Crystal & Space group & System & Method & Remark & Result & observed \\
\hline
ST12 Ge & - & - & GFN1-xTB (tight binding) & - & elastic Debye temperature θD 310.7 K & Ge (phase not stated): Debye temperature 374 K (listed as high-temperature value) \\
CdZn5S6 & P3m1, trigonal & at 1 gigapascals & DFT-r2SCAN & - & hole conductivity effective mass (directional harmonic mean) 0.625 m_e & - \\
ordered SrTi0.5Zr0.5O3 & P4/mmm, tetragonal & - & PET-OMAD-S (machine-learned potential) & - & atomic volume 13.0 Å3/atom & - \\
Ga3SbN4 & P-43m, cubic & - & DFT-PBE & without LO-TO splitting & highest optical phonon frequency at Γ 524 cm⁻¹ & - \\
WMoS4 & P-6m2 & - & PBE+D3(BJ) & - & atomic volume 17.3 Å3/atom & - \\
ordered Ge0.9Si0.1 & I-4m2, tetragonal & - & PET-MAD-S 1.6 (machine-learned potential) & - & lowest zone-center optical phonon frequency (negative if imaginary) 59.30 cm⁻¹ & - \\
RbCuScN2 & P-4m2 & +3% uniaxial strain along [100] & DFT (LDA) & - & magnetization M 0.00 μB per atom & - \\
Mo3VSe8 & Pmm2, orthorhombic & sheared by +3% between the [001] and [010] axes & PBE+D3(BJ) & - & calculated energy gap 0.00 eV & - \\
Pb2CGe & R3m, rhombohedral & - & PBE+D3 & - & N(EF) 0.234 states/eV per atom & - \\
VNbO4 & Cmmm, orthorhombic & - & DFT-PBEsol & - & atomic volume 10.8 Å3/atom & - \\
ordered Sn0.5Si0.5O2 & P-3m1, trigonal & - & DFT-r2SCAN & - & density ρ 2.674 g/cm³; average nearest-neighbor distance 1.728 Å; lattice parameter along the a axis 5.538 Å; cell parameter along the c axis 9.859 Å; average nearest-neighbor distance at the 4-coordinate Sn site 1.874 Å & - \\
Hf5NbC6 & C2/m, monoclinic & - & MACE-MPA-0 (machine-learned potential) & - & atomic volume 12.4 Å3/atom & - \\
CsScMoWO8 & P3m1, trigonal & - & HSEsol & - & calculated minimum direct energy gap 5.300 eV & - \\
orthorhombic PdGe & - & +1% [100] uniaxial strain & PW91 & - & DOS near EF (about ±0.2 eV) 0.278 states/eV per atom & - \\
GeSb2Se2Te2 & I-4m2, tetragonal & - & DFT-r2SCAN & - & atomic volume 29.4 Å3/atom & - \\
TaVN2 & P-6m2, hexagonal & in the TaNbN2 lattice & DFT-PBEsol & - & average nearest-neighbor distance 2.196 Å; average nearest-neighbor distance at the 6-coordinate V site 2.175 Å & - \\
Heusler ZrCo2Sn & - & - & vdW-DF-C09 & doubtful: the smearing may have much effect on the result & magnetization M 0.44 μB per atom & saturation moment per atom 0.453 μB (Heusler) \\
ZrTi2N3 & I4/mmm, tetragonal & +1% equibiaxial strain in (001) & DFT-PBEsol & - & lattice strain Δd/d0 of the (001) planes -0.414 % & - \\
Al3Zn & Pm-3m & - & DFT-PBEsol & without LO-TO splitting & highest optical phonon frequency at Γ 304 cm⁻¹ & - \\
Na6SiTe & P-6m2 & - & DFT-PBE & - & formation energy per atom -0.27 eV per atom & - \\
MgGa2H8 & P-3m1, trigonal & - & PET-OMat-S (machine-learned potential) & doubtful: it includes the strain energy of another functional's geometry & formation energy per atom 0.01 eV per atom & - \\
ordered Zr0.5Ti0.5O2 & Cmmm, orthorhombic & - & GW (G0W0 from PBEsol) & - & calculated energy gap 3.59 eV & Zr0.5Ti0.5O2 (alloy, Pbcn): band gap 3.65 eV (diffuse reflectance at room temperature) \\
AlB3N2As2 & P3m1 & - & rev-vdW-DF2 & - & DOS near EF (about ±0.2 eV) 0.174 states/eV per atom & - \\
Ca4PBiO & I4mm, tetragonal & +0.5% equibiaxial strain in (100) & optB88-vdW & - & atomic volume 24.6 Å3/atom & - \\
ordered PbS0.5Se0.5 & P4/mmm, tetragonal & - & DFT-PBE & doubtful: it includes the strain energy of another functional's geometry & formation energy per atom -0.54 eV per atom & - \\
tetragonal BaTiO3 & P4mm & -0.75% biaxial strain in the (001) plane & PET-OMAD-S (machine-learned potential) & - & lowest zone-center optical phonon frequency (negative if imaginary) 33.50 cm⁻¹ & - \\
Rb3V2F9 & P63/mmc & - & PBE+U & - & atomic volume 17.8 Å3/atom & - \\
Pb2HfSnO6 & P4/mmm, tetragonal & at 16 gigapascals & DFT-PBEsol & - & lattice parameter along the a axis 3.997 Å; cell parameter along the c axis 7.932 Å; density ρ 10.58 g/cm³; average nearest-neighbor distance 2.151 Å; smallest first-neighbour distance of hafnium 1.996 Å; longest center-to-vertex distance in the Hf coordination polyhedron 1.998 Å & - \\
β-GeBr4 & - & at 1 gigapascals & r2SCAN+D3(BJ) & doubtful & hole conductivity effective mass (directional harmonic mean) 1.926 m_e & - \\
tetragonal Nb4N3 & - & -0.8% equibiaxial strain in (001) & PET-OMAD-S (machine-learned potential) & - & energy difference ΔE with respect to the unstrained lattice 2.894 meV per atom; mean in-plane stress σ∥ (positive = tensile) -5.065 GPa & - \\
ordered TiSe1.5S1.5 & - & two-dimensional structure, in the Hf2Se3S3 lattice & r2SCANh & doubtful: the step to a band edge, which was taken from another method's bands, may not hold here & calculated minimum direct energy gap 1.182 eV & - \\
PbHgTe2 & R-3m, rhombohedral & - & DFT-PBEsol & - & DOS near EF (about ±0.2 eV) 0.351 states/eV per atom; Fermi-surface average of vF 7.054 10⁵ m/s & - \\